Calculated properties

Crystal; Space group; expt.; Theory; Formation energy [eV per atom]
C22H28MgN2O10; P-1, #2; -; r²SCAN+rVV10; -0.49
Ti6GaAl5; P2/m, #10; -; DFT-r2SCAN; -0.46
Cs2NaPuCl6; I4/m, #87; Cs2NaPuCl6 (ideal cryolite (elpasolite), cubic, Fm-3m): formation enthalpy -2292 kJ/mol (single crystal, 298 K, solution calorimetry with thermochemical cycle); r²SCAN+rVV10; -2.42
Y2Ag; Pnma, #62; -; DFT-r2SCAN; -0.22
Rb3BiCd2O6; C2/m, #12; -; DFT-r2SCAN; -1.36
SrRhGa11; C2/m, #12; -; DFT-r2SCAN; -0.19
Ni4Rh2Cu3; C2/m, #12; -; DFT-r2SCAN; 0.06
SrNi3Au2; P6/mmm, #191; -; DFT-r2SCAN; -0.19
Cs2HgSn3S8; P212121; -; r²SCAN+rVV10; -0.75
Sc2Ir5GeSi2; P4/mbm; -; DFT-r2SCAN; -0.88
Hf3Rh4Zn; P4/mmm, #123; -; DFT-r2SCAN; -0.86
C18H10N2O2S2; Cc, #9; -; r²SCAN+rVV10; -0.08